Calculated properties

Calculations on TlPdDy (P-62m) (compare: elements) with DFT-LDA (remark: 4f levels left out) yield a V_LDA of 20.66 A^3/atom and a LDA formation energy of -0.743 eV/atom. When it is measured, the volume is 21.39 Å³/atom (diffraction). Calculations on PtSr3 (P6_322) with r2SCAN meta-GGA yield a ρ_calc of 4.48 g/cm3, an energy relative to the most stable decomposition products of -4 meV atom⁻¹, a cohesive energy of 3.34 eV/atom and a D(EF) of 0.42 per eV per atom. Calculations on NaLaFeH6 (F-43m) with r2SCAN meta-GGA yield a net magnetization of 0.0 μB/atom. With r2SCAN meta-GGA, we obtain for a (111)-oriented surface of Al6MoZr (P4/mmm) a vacuum work function of 4.1 eV. Calculations on SnRb2As2 (Ibam) with r²SCAN+rVV10 yield a hydrogenic donor ionization energy ED of 31.8 meV, an effective Bohr radius of a hydrogenic donor of 23.5 Å and a static dielectric constant for point-charge screening of 9.9. Calculations on the (100) surface of Ta8Zn (I4/mmm) with r²SCAN+rVV10 yield a specific surface energy of 2.9 J m⁻². With derived from HSE06, and from the study of doping limits (r²SCAN, against HSE06's band edges), we obtain for MgAs2 (I4_122) an energy difference between the n-type and p-type doping limits of 1.64 eV. Calculations on ZnPtZr (Pnma) with r2SCAN meta-GGA yield a formation energy from the elements of -0.9 eV/atom. Calculations on Co2BiO6 (P-31m) with r²SCAN+rVV10 yield a G of 90 GPa and a Young's modulus of 223 GPa. With r2SCAN meta-GGA, we obtain for In3Hf2C4 (P6_3/mmc) a formation energy from the elements of 0.2 eV/atom. Calculations on HgCu2SiSe3S (Pmn2_1) with HSE06 hybrid DFT yield a theoretical Eg^dir of 1.28 eV. With r²SCAN+rVV10, we obtain for Tb5BS4 (I4/m) a ρ_calc of 7.42 g/cm3, an energy relative to the most stable decomposition products of 7 meV atom⁻¹ and a D(EF) of 0.26 per eV per atom.